trigonal magnesium antimonide (P-3m1) was studied in MACE-MPA-0 (a learned potential that was trained on PBE), at its own relaxed structure and not DFT's, where its formation enthalpy equals -0.36 eV per atom. In the lab, it shows a formation enthalpy of -71.74 kcal/mol (α, 298 K). trigonal dichromium nitride (P-31m) was studied in PBE+U (remark: in its own antiferromagnetic order), where its magnetic moment per atom equals 0.00 μ_B/atom. Within QSGW, BaB6 (Pm-3m) (on the HSE06 structure) is found to have a theoretical electronic band gap of 0.84 eV. WOCl4 (I4) was studied in B3LYP (remark: it relaxed far from the starting structure), where its lattice parameter a equals 11.794 Å and its c lattice constant equals 4.068 Å. Measurements on it find a = 8.48, c = 3.99 Å. Within vdW-DF2, orthorhombic BaBr2 (Pnma) is found to have a lattice parameter a of 8.520 Å, a lattice parameter b of 5.098 Å and a c lattice constant of 10.221 Å. Experimentally, it has a = 8.276, b = 4.956, c = 9.919 Å (diffraction, on the paper's own axes). Within hybrid DFT (HSE06), orthorhombic neodymium sesquitelluride (Pnma) (remark: 4f levels left out) is found to have a theoretical E_g (direct) of 0.40 eV. As measured, Nd2Te3 (Th3P4 type, I-43d) has a band gap of 0.6 eV. Within B3LYP, chalcopyrite CuGaSe2 (I-42d) is found to have a C33 of 83.4 GPa, a C44 of 41.6 GPa and a C66 of 40.7 GPa. B1 potassium hydride was studied in hybrid DFT (HSE06), where its formation enthalpy equals -0.23 eV per atom. Experimentally, it has a formation enthalpy of -57.7 kJ/mol (fcc). Ba3Tb2P4S16 (Pbcn) was studied in DFT-PBE, where its formation enthalpy equals -1.19 eV per atom. tetragonal scheelite BVO (I41/a) was studied in r²SCANh, where its ε_inf equals 6.05. orthorhombic barium magnesium fluoride (Cmc21) was studied in optB88-vdW, Reuss's bound, as under hydrostatic pressure, where its K_0 equals 56 GPa. Measurements on BaMgF4 (Cmc21) find a bulk modulus of 60.65 GPa (orthorhombic, 293 K, adiabatic, Hill average of measured single-crystal constants, ultrasonic pulse). 3C-SiC (F-43m) was studied in revTPSS, where its average volume per atom equals 10.3 Å³/atom. In experiments on SiC (F-43m), the volume is 10.35 Å³/atom (diffraction). Within r²SCAN0, scheelite-type europium(II) tungstate is found to have a spin magnetic moment of Eu of 6.83 Bohr magnetons and a spin magnetic moment of W of 0.01 Bohr magnetons. cubic barium zinc tungstate (Fm-3m) was studied in BLYP (remark: of the electrons alone, at long wavelengths), where its optical index n equals 2.19 and its n_max − n_min equals 0.000. aragonite CaCO3 (Pnma) was studied in hybrid DFT (HSE06), where its average volume per atom equals 11.4 Å³/atom. In experiments on CaCO3 (Pnma), the volume is 11.35 Å³/atom (diffraction). trigonal platinum diselenide (P-3m1) was studied in r²SCANh (remark: the highest of several in any direction), where its longitudinal-optical (LO) phonon frequency at the Brillouin zone center equals 237 cm-1.